Calculated properties

We ran r2SCAN+U on CrVO4-III and found that its bulk modulus is 109 GPa. Experimentally, it has a bulk modulus of 63 GPa (CrVO4-type). When MnTaTe (F-43m, No. 216) is calculated with r2SCAN, the bulk modulus is 184 GPa. When La12OCl34 (Pm, No. 6) is calculated with r2SCAN, the bulk modulus is 33 GPa. We ran r2SCAN+rVV10 on Ba2NiH4 (Pnma, No. 62) and found that its bulk modulus is 42 GPa. When Mo2SeS3 (P3m1, No. 156) is calculated with r2SCAN+rVV10, the bulk modulus is 56 GPa. We ran r2SCAN on ZrTiO4 (P2/c, No. 13) and found that its bulk modulus is 202 GPa. In experiments on ZrTiO4 (columbite-type (alpha-PbO2), disordered cations, Pbcn), the bulk modulus is 144 GPa (ceramic, 300 K, high-pressure x-ray diffraction). We ran r2SCAN+rVV10 on Hg2CdTe2S (Cmc21) and found that its bulk modulus is 48 GPa. We ran r2SCAN on Ta7V3O20 (Cmmm, No. 65) and found that its bulk modulus is 214 GPa. We ran r2SCAN+rVV10 on Tl3AsTe3 (P2_13, No. 198) and found that its bulk modulus is 22 GPa. When TiTa6Fe6 (R-3m, No. 166) is calculated with r2SCAN, the bulk modulus is 196 GPa. When Ga5Al3GeO14 (Cm, No. 8) is calculated with r2SCAN, the bulk modulus is 187 GPa. When Fe5CoAl6 (P2/m, No. 10) is calculated with r2SCAN, the bulk modulus is 118 GPa.